Calculated properties

According to HSE06 + spin-orbit coupling, holes in ScBiS3 (space group R3c, #161) has a 600 K Seebeck coefficient when doped to 1e+18 carriers per cubic centimeter of 678 uV/K, a 600 K Seebeck coefficient when doped to 1e+19 carriers per cubic centimeter of 479 uV/K, a 600 K Seebeck coefficient when doped to 1e+20 carriers per cubic centimeter of 283 uV/K and a 600 K Seebeck coefficient when doped to 1e+21 carriers per cubic centimeter of 105 uV/K.
At the r2SCAN with HSE06 band edges level, a native Ti interstitial (Ti_i) in Ti3Mg2O8 (space group P63mc, #186) (in the growth that favours it most) (remark: further charges may be stable) shows a formation energy (charge +3, Fermi level at VBM) of -11.29 eV.
According to DFT (r2SCAN), Li2CN2 (space group I4/mmm, #139) (at 300 K) has a cutoff frequency for 50% of the phonon heat transport in 100 nm grains of 130 cm-1 and a cutoff frequency for 90% of the phonon heat transport in 100 nm grains of 290 cm-1.
According to DFT (r2SCAN), the chromium diboride/gallium nitride (10-10) contact has a specific interface energy γ_i of 1.82 J/m^2.
According to DFT (r2SCAN), AgGe2As3 (space group Cc, #9) has an Ag root mean square displacement (1D RMSD) at 298 K of 0.134 angstrom, a Ge root mean square displacement (1D RMSD) at 298 K of 0.099 angstrom and an As root mean square displacement (1D RMSD) at 298 K of 0.102 angstrom.
At the DFT (r2SCAN) level, the 197Au Mössbauer spectrum of Ag14AuIn (space group Amm2) shows a quadrupole splitting ΔE_Q of Au of -0.50 mm/s, a main component V_zz of the EFG tensor at Au of -4.67 ×10²¹ V/m² and an Au quadrupolar asymmetry parameter η_Q of 0.10.
At the r2SCAN+rVV10 level, Ba5Sb3 (space group P63/mcm) shows a volume of 42 Å³ per atom.
According to r2SCAN + spin-orbit coupling, Ti3Fe2Ga (space group P4/mmm) has a local orbital moment on Fe for spin quantisation along the c axis of 0.029 μB and an orbital magnetic moment of iron with spins along the a axis of 0.031 μB.
According to DFT (r2SCAN), IrScAcO6 (space group P312, #149) has a main component V_zz of the EFG tensor at Ir of -0.42 ×10²¹ V/m², an Ir quadrupolar asymmetry parameter η_Q of 0.86, an abs(C_Q) for Ir of 8.34 MHz and a frequency of the uppermost Ir NQR line of 4.66 MHz.
At the r2SCAN with independent particles and G0W0's gap level, delafossite AlCuO2 (space group R-3m, #166) (on the r2SCAN structure) shows a clamped-ion dielectric permittivity ε(∞) of 4.62. Experimentally, AlCuO2 (R-3m) has an electronic permittivity of 3.6 (single crystal, along c, refractive index from interference fringes).
According to r2SCAN + spin-orbit coupling, electrons in Mo3Te2S4 (space group P3m1, #156) (remark: The undoped crystal's own electrons and holes change the coefficient by 10 μV/K or more up to 10²⁰ per cm³ at 300 K, up to 10²⁰ at 600 K and up to 10²¹ at 900 K, and the second set's often at heavier doping and lower temperature too. Those values, of which some even have their sign reversed, hang on the overlap, and on giving electrons and holes the same relaxation time. r2SCAN can close a real gap. HSE06 gives these bands no gap) has a highest power factor normalised by the relaxation time at 300 K of 3.1 ×10¹⁰ W/(m K² s), a highest power factor normalised by the relaxation time at 600 K of 6.5 ×10¹⁰ W/(m K² s) and a highest power factor normalised by the relaxation time at 900 K of 9.3 ×10¹⁰ W/(m K² s).
At the DFT (r2SCAN) level, Sn2AgSr8 (space group C2/m, #12) shows a main component V_zz of the EFG tensor at Ag of 4.15 ×10²¹ V/m², an Ag quadrupolar asymmetry parameter η_Q of 0.84, a main component V_zz of the EFG tensor at Sn of -5.23 ×10²¹ V/m² and a Sn quadrupolar asymmetry parameter η_Q of 0.81.
According to r2SCAN + spin-orbit coupling, IrPd8Pt2 (space group C2/m) has a μ_orb of Ir (spins ∥ [1 0 −4]) of 0.236 μB, a μ_orb of Pt (spins ∥ [1 0 −4]) of 0.105 μB, an orbital magnetic moment of iridium with spins along the b axis of 0.232 μB and an orbital magnetic moment of platinum with spins along the b axis of 0.134 μB.
At the GW (G0W0@r2SCAN) level, GaMg2CuS4 (space group I-42m, #121) shows a computed electronic band gap of 3.2 eV.
According to r2SCAN + spin-orbit coupling, Mo2Se3S (space group P-6m2, #187) (remark: The undoped crystal's own electrons and holes change the coefficient by 10 μV/K or more up to 10¹⁹ per cm³ at 600 K and up to 10¹⁹ at 900 K, and the second set's often at heavier doping and lower temperature too. Those values, of which some even have their sign reversed, hang on the gap, and on giving electrons and holes the same relaxation time. r2SCAN usually makes a gap too narrow) has an intrinsic c-axis conductivity normalised by the relaxation time τ at 300 K of 0.00013 ×10¹⁸ per Ω m s and an intrinsic c-axis conductivity normalised by the relaxation time τ at 600 K of 0.016 ×10¹⁸ per Ω m s.
At the r2SCAN+U level, IrAlNiO6 (space group P-31c, #163) shows a main component V_zz of the EFG tensor at Ir of 15.1 ×10²¹ V/m², an Ir quadrupolar asymmetry parameter η_Q of 0.00, an abs(C_Q) for Ir of 298 MHz and a frequency of the uppermost Ir NQR line of 149 MHz.
According to r2SCAN with HSE06 band edges, a Cl atom occupying an O lattice site (ClO) in karrooite (Ti2MgO5) (site 8f at 0 0.05 0.11, in the growth that favours it most) (remark: further charges may be stable) has a formation energy (E_F = E_g/2) of 0.25 eV.
At the DFT (r2SCAN) level, AuV6 (space group R-3, #148) shows an abs(C_Q) for Au of 49.4 MHz and a frequency of the uppermost Au NQR line of 24.7 MHz.
At the r2SCAN with HSE06 band edges level, a Ge-on-Zr antisite (GeZr) in Zr3GeO8 (space group I-42m, #121) (site 4d at 0 0.5 0.25, in the growth that favours it most) (remark: further charges may be stable) shows a formation energy (charge +3, Fermi level at VBM) of -1.47 eV, a formation energy (charge +2, Fermi level at VBM) of -0.68 eV, a formation energy (charge 0, Fermi level at VBM) of 0.63 eV, a formation energy (charge -1, Fermi level at VBM) of 5.65 eV and a formation energy (charge -2, Fermi level at VBM) of 9.59 eV.
According to hybrid DFT (HSE06), a vacant O site (Va_O) in VInO4 (space group Cmcm, #63) (site 8f at 0 0.25 0.05) has a double donor level (+2/+1) above E_v of 2.50 eV and a double donor level (+2/+1) below E_c of 2.21 eV.
At the r2SCAN+rVV10 shifted to the HSE06 gap level, GeSe (space group I4/m, #87) shows a 589 nm absorption coefficient due to k-conserving transitions of 29 per μm.
According to r2SCAN + spin-orbit coupling, Ni4CoV3 (space group I4/mmm, #139) has a MAE per unit volume of -0.042 MJ/m³ and an E_MAE of -0.012 meV per magnetic atom.
According to HSE06 + spin-orbit coupling, the Si0.875Ge0.0625Sn0.0625–Si1−xGex (x = 0.6875) heterointerface grown on Si0.5Ge0.5(001) (remark: the electron barrier from the first layer into the second missed its lab check) has a conduction band step from Si0.875Ge0.0625Sn0.0625 to Si0.3125Ge0.6875 of 0.317 eV.
At the r2SCAN with HSE06 band edges level, a Ca-on-Al antisite (CaAl) in Al2CaO4 (space group P21/m, #11) (site 2e at 0.35 0.25 0.87, in the growth that favours it most) (remark: further charges may be stable) shows a formation energy (E_F = E_g/2) of 1.19 eV.